Crystal, Space group, Case, Functional, Volume [Å³ per atom], expt.
rhombohedral La₄Ti₃O₁₂, R-3, -, r2SCAN+D3(BJ), 12, volume 12.33 Å³/atom (diffraction)
tetragonal ZrNbN₂, P4/mmm, +0.5% (001) biaxial strain, MACE-MPA-0 (machine-learned potential), 12, -
tetragonal LiBe₂SiGe, P4/nmm, -1.5% (001) biaxial strain, DFT-PBE, 14, -
monoclinic ordered Y₃Sc₀.₅Ga₀.₅N₄, C2/m, -, PET-OMAD-S (machine-learned potential), 13, -